Calculated properties

DD-r²SCANH run on trigonal AsClTe in P3m1, trigonal finished: calculated Eg (direct) = 1.776 eV
r2SCAN meta-GGA run on hexagonal CrGe2 in P6222, hexagonal, same cell size and shape as CrSi2 finished: calculated Eg (direct) = 0.648 eV
HSE06+D3 run on C2H3P in Cmc21, on the lattice of C2H3As finished: calculated Eg (direct) = 4.785 eV, hole conductivity effective mass (directional harmonic mean) = 2.684 mₑ
SG4 run on orthorhombic BaGa4O7 in Pmn21, orthorhombic finished: calculated Eg (direct) = 2.787 eV
N12 run on orthorhombic Ca3OSi in Imma, orthorhombic (remark: doubtful: the gap is so narrow that the bands may be crossed or inverted) finished: calculated Eg (direct) = 0.018 eV; vs experiment: band gap 0.87 eV (powder, diffuse reflectance)
r²SCAN+rVV10 run on Zr3TiS8 in Cmmm finished: calculated Eg (direct) = 0.508 eV
r²SCAN+D4 run on C2N2Se in Cmce finished: calculated Eg (direct) = 3.986 eV
TASK run on trigonal BiBr6KMg in P312, trigonal, 3 GPa finished: calculated Eg (direct) = 4.655 eV